Mg₂Zn₂Se₃Te in Cm, No. 8; PBE (remark: without LO-TO splitting); ω_max(Γ): 289 1/cm
VO₂ in I4/mmm, No. 139, [001] axis strained uniaxially by +2%; PBEsol; volume: 23.1 Å³/atom; vs experiment: unstrained VO2 (P21/c): volume = 9.84 Å³/atom (diffraction)
CoB in Pnma, No. 62, [010] axis strained uniaxially by -2.4%; PET-OMat-S (machine-learned potential); strain energy: 4.995 meV atom⁻¹; axial stress under uniaxial loading (tensile positive): -8.239 GPa
Y₂NiMnO₆ in P-6m2, No. 187; r²SCAN; highest spin magnetic moment among all atomic sites: 3.641 Bohr magnetons; vs experiment: Y2NiMnO6 (P21/c): ordered moment = 3.12 μB (for Mn, 10 K, neutron powder diffraction)
Zr2V6PbO18 in P-1; PBE+U; magnetization M: 0.00 Bohr magnetons per atom
Zr₂NbHfSi₄ in Pm, No. 6; r²SCAN; DOS near EF (about ±0.2 eV): 0.383 states/eV per atom
K₂PbBr₆ in P4/mnc, No. 128; PBE+D3(BJ); CBM effective mass: 0.38 m_e
PdAuSb in P4/nmm, No. 129; MACE-MPA-0 (machine-learned potential); min. optical phonon freq. at Γ (imag. as negative): -28.84 1/cm
ScTaB₂ in Pmn2₁, No. 31, +1.5% isotropic strain within the (010) plane; PBEsol; longest Ta–X distance (X = first-shell neighbor): 2.666 Å; ε⊥ (normal to the (010) plane): -0.781 %
WMoS₃Se in P3m1, No. 156, -3% isotropic strain within the (0001) plane; PBE+D3(BJ); min. optical phonon freq. at Γ (imag. as negative): 33.58 1/cm; average electronic part of the relative permittivity: 12.62; directionally averaged long-wavelength refractive index: 3.553
Ga₂AlAs₃ in Imm2, No. 44; PBE; lattice parameter along the a axis: 4.064 Å; length of lattice vector b: 12.19 Å; c lattice constant: 5.743 Å; crystallographic density Dx: 4.568 g/cm^3; mean NN distance: 2.484 Å
Ge2PBr, sheet; MACE-MPA-0 (machine-learned potential) (remark: without LO-TO splitting); ω_max(Γ): 355 1/cm
Sr₂HfTiO₆ in Fm-3m, No. 225, +0.8% isotropic strain within the (001) plane; PBE; volume: 13.4 Å³/atom
In3AlN4 in P3m1; HSE06; calculated VBM–CBM gap: 1.17 eV
FeCo₆Pt₇ in P4/mmm, No. 123; MACE-MPA-0 (machine-learned potential); B0: 233 GPa
Li₂MnO₂F in Cc, No. 9, -2% isotropic strain within the (001) plane; r²SCAN; magnetization M: 0.67 Bohr magnetons per atom